DFT results

compound	symmetry	case	experimental value	functional	remark	magnetic moment [μB per atom]
silver copper fluoride (AgCuF6)	R-3	-1.2% biaxial strain in the (11-20) plane	-	PBEsol+U	doubtful: a missing or small moment may come from starting with too little spin, or none	0.00
D019 Mn3Ge	-	-	Mn3Ge (D0_22, I4/mmm): saturation moment per atom 0.23 μB (298 K, composition Mn3.4Ge)	HISS	-	3.29
intermetallic CrIr3	Pm-3m	-1.5% biaxial strain in the (110) plane	-	v2-sregTM	-	0.32
intermetallic HfCo2In	Fm-3m	-	-	GGA-PBEsol	-	0.26
ZrVS3Se	P3m1	-	-	rev-vdW-DF2	-	0.17
manganese mercury telluride (Mn3HgTe4)	P1	-	-	HSE	-	0.00
yttrium manganese aluminum carbide (YMn2Al2C)	P4/mmm	-	-	GGA-PBEsol	-	0.30
CdI2-type vanadium(IV) telluride	-	-	-	TM	-	0.40
spinel MgV2O4	-	-1.6% uniaxial strain along [001]	-	PBEsol+SOC	not the ground state	0.55
niobium manganese silicide (Nb2Mn3Si)	R-3m	-	-	r²SCAN	-	0.70
CuSiO3	Pmma	+0.5% biaxial strain in the (001) plane	-	r2SCAN+D3(BJ)	not the ground state	0.20
rubidium manganese lead sulfide (Rb2MnPbS4)	I-42m	-	-	LDA	not the ground state	0.00
intermetallic PtNi	R-3m	+1% biaxial strain in the (11-20) plane	unstrained Ni0.5Pt0.5 (alloy, Fm-3m): saturation moment per atom 0.22 μB (average moment per atom)	GAM	-	0.54
intermetallic HfMnAu4	C2/m	+4.5% shear strain between [010] and [100]	-	GGA-PBEsol	-	0.70
tin manganese telluride (Sn2MnTe4)	C2/m	-	-	HISS	doubtful: it relaxed to a cell whose proportions differ from the given one's by over 8%	0.71
intermetallic Fe3Sn2Pb	P-6m2	-	-	r2SCAN+rVV10	-	1.25
intermetallic NbNiCuIn	F-43m	on the lattice of HfNiCuIn	-	r²SCAN	-	0.00
V2SiO5	I41/amd	-4.5% uniaxial strain along [001], other dimensions held	-	GGA-PBEsol	-	0.42
molybdenum(III) chloride	R-3c	-	-	rSCAN	-	0.00
NiAl2S4	C2/m	-	-	BEEF-vdW	-	0.00
γ′-tetracobalt nitride	-	-	-	LDA	-	1.20
SrCu3O4	Cmmm	-1.5% uniaxial strain along [010]	-	HSE	doubtful	0.12
cobalt aluminum germanide (Co2AlGe)	P4/mmm	-	-	LAK	-	0.35
CrGa2S4	P-3m1	-0.75% biaxial strain in the (0001) plane	-	r²SCAN	-	0.56
intermetallic FeBe3	P4/mmm	-0.8% uniaxial strain along [110]	-	HSE	not the ground state; doubtful: it relaxed to a cell whose proportions differ from the given one's by over 8%	0.00
vanadium manganese indium carbide (VMn3In2C2)	P3m1	-	-	optPBE-vdW	-	0.87
intermetallic TiFe3Al2	P4/mmm	-	-	HSE	-	0.41
SrCo3Ga2	P6/mmm	on the lattice of SrIr3Ga2	-	r²SCAN	-	0.70
intermetallic MnPb4	Im-3m	-	-	GGA-PBEsol	-	0.76
barium cobalt iridium arsenide (Ba2Co3IrAs4)	C222	-	-	GGA-PBEsol	doubtful: it relaxed to a cell whose proportions differ from the given one's by over 8%	0.08
Ca4CoCuAg2N2	I4/mmm	-	-	HSE	-	0.16
manganese nickel silicide (Mn2NiSi)	P4/mmm	-	-	optB86b-vdW	-	0.93